Formula & Space group & Case & experimental value & Theory & Remark & Result \\
\hline
triclinic Li$_{2}$TlMnBr$_{6}$ & P-1, No. 2 & (100) surface plane, film 20.8 angstroms in thickness & - & r²SCAN & - & work function 6.14 eV \\
Co2FeSi & Fm-3m & Ru substituting for Co, 1 in 16 & - & r²SCAN & doubtful & net spin moment of the cell 46.84 μB \\
orthorhombic WNiAl & Cmmm, No. 65 & (100) surface plane, film 8.1 angstroms in thickness & - & HSE06 & - & calculated band gap 0.00 eV \\
monoclinic In$_{5}$SnSe$_{6}$ & Cm, No. 8 & distant pair & - & PBEsol & doubtful & interaction energy of the pair (negative for attraction) 0.770 eV \\
orthorhombic CuGeO$_{3}$ & - & magnesium-on-copper substitution, 12.5% Mg substitution & undoped CuGeO3 (orthorhombic chain germanate, Pmma): band gap 3.5 eV (optical absorption) & MS-PBEl & not the ground state; doubtful: the moment doesn't fit the electron count, so bands are partly filled on this k-mesh & calculated widest gap near the Fermi level 0.722 eV; calculated gap between filled and empty levels 0.000 eV \\
rhombohedral Sb$_{2}$S$_{2}$Te & R3m, No. 160 & free-standing 2D crystal, 2-layer slab & - & rVV10 & doubtful & electron affinity 4.39 eV \\
H2InPO5 & P-1 & neutral O vacancy (site 5 of 5), 36-atom cell & - & RS-DDH & - & calculated widest gap near the Fermi level 6.327 eV; calculated gap between filled and empty levels 6.327 eV \\
monoclinic CoCuF$_{6}$ & C2/m, No. 12 & cadmium-on-copper substitution, 1 out of 4 & - & HISS & - & largest spin moment on one atom 3.318 μB \\
V & Im-3m & Zn substituting for V, 1 in 32 & - & r²SCAN+D3(BJ)-ATM & - & substitution energy -0.01 eV \\
triclinic Pd$_{6}$Bi$_{5}$AsSb$_{2}$ & P1, No. 1 & distant pair & - & PBEsol & doubtful: the cells may differ in a second way, such as a distortion that only some of them made, so their differences needn't come from the stated change & interaction energy of the pair (negative for attraction) -0.178 eV \\
MgIrZn2O6 & R3 & neutral Zn-on-Ir antisite, 40-atom cell & - & HISS+SOC & - & density of states within about 0.4 eV of the Fermi level 0.193 states/eV per atom \\
rhombohedral In$_{2}$CrAlO$_{6}$ & R3, No. 146 & - & - & PBEsol & - & energy of formation -2.07 eV/atom \\
Ta4Nb & I4/m & neutral Ta vacancy, 25-atom cell & - & TM & - & density of states within about 0.4 eV of the Fermi level 1.321 states/eV per atom \\
rhombohedral NaTiAlTaO$_{6}$ & R3, No. 146 & - & - & RPA@r²SCAN & doubtful: it includes the strain energy of another functional's geometry & energy of formation -2.87 eV/atom \\
scheelite-type BaWO$_{4}$ & - & gadolinium-on-barium substitution, 12.5% Gd substitution & - & HSE06 & doubtful: the cells may differ in a second way, such as a distortion that only some of them made, so their differences needn't come from the stated change & calculated widest gap near the Fermi level 5.218 eV; calculated gap between filled and empty levels 0.000 eV \\
tetragonal Si$_{6}$Ge$_{5}$Sn & P-4m2, No. 115 & - & - & HISS & - & calculated widest gap near the Fermi level 0.868 eV; calculated gap between filled and empty levels 0.868 eV \\
Ti2Ru3Ni2Al3 & C2/m & (100) surface, 11.9 Å film & - & HSE06 & - & calculated band gap 0.00 eV \\
MgTiAuAg & F-43m & (110) surface, 4.6 Å film & - & HSE06 & - & calculated band gap 0.00 eV \\
LaSF & P-6m2 & (11-20) surface, 8.2 Å film & - & vdW-DF-cx & doubtful: it includes the strain energy of another functional's geometry & surface energy 0.98 J/m2 \\
rhombohedral FePtNi$_{5}$ & R3m, No. 160 & - & - & EAM (force field) & - & shear modulus (Hill average) 63.53 GPa; Young's modulus (Hill average) 169.2 GPa; elastic constant C11 277.7 GPa; elastic constant C12 126.9 GPa; elastic constant C13 101.0 GPa; elastic constant C33 295.0 GPa \\
monoclinic Au$_{2}$Ag$_{8}$In & C2/m, No. 12 & (001) surface plane, film 6.2 angstroms in thickness & - & HSE06 & - & work function 4.30 eV \\
GaF$_{3}$ & - & (10-10)-oriented slab, ≈7 Å thick, F → Cl substitution at the outermost F sites & - & LDA & - & ionization energy 8.60 eV \\
Ru2CoNi2Al5 & P4mm & (110) surface, 8.3 Å film & - & HSE06 & - & work function 4.91 eV \\
rhombohedral Sr$_{2}$AsCl & R-3m, No. 166 & - & - & HSE06 & - & calculated smallest direct gap 2.051 eV \\
rhombohedral KTlCl$_{2}$ & R-3m, No. 166 & neutral thallium-site vacancy, 28-atom supercell & - & mBEEF & - & calculated widest gap near the Fermi level 4.567 eV; calculated gap between filled and empty levels 0.000 eV \\
tetragonal LaPtAuGa$_{2}$ & P4/nmm, No. 129 & (110) surface plane, film 4.4 angstroms in thickness & - & PBEsol & - & density of states within about 0.2 eV of the Fermi level 0.520 states/eV per atom \\
tetragonal YRuZn$_{2}$ & I4/mmm, No. 139 & neutral yttrium on the zinc site, 32-atom supercell, referenced to the pure elements & - & r²SCAN & - & defect formation energy 1.35 eV \\
orthorhombic LiH$_{2}$AsOF$_{6}$ & Imma, No. 74 & silver-on-lithium substitution, 1 out of 4 & - & HSE06 & - & calculated widest gap near the Fermi level 4.891 eV; calculated gap between filled and empty levels 4.891 eV \\
Ba4InO & I41/a & - & - & PBEsol & - & volume 42.0 Å³/atom \\
monoclinic Ba$_{2}$BiSbO$_{6}$ & C2/m, No. 12 & hafnium-on-bismuth substitution, 1 out of 4 & - & r²SCAN & - & lattice constant a 10.43 Å; lattice constant b 6.023 Å; lattice constant c 6.056 Å; mean distance from the doped site to its 6 nearest neighbours 2.113 Å; change in volume per atom -1.224 % \\
rhombohedral Ba$_{3}$MgY$_{3}$Se$_{8}$ & R-3m, No. 166 & neutral yttrium-site vacancy, 30-atom supercell & - & r²SCAN & - & density of states within about 0.4 eV of the Fermi level 0.307 states/eV per atom \\
tetragonal Mg$_{2}$CeSi$_{2}$ & P4/mmm, No. 123 & strontium-on-cerium substitution, 25% Sr substitution & - & PBEsol & - & spin polarisation near the Fermi level 45.17 %; net spin moment of the cell 2.182 μB; largest spin moment on one atom 0.701 μB \\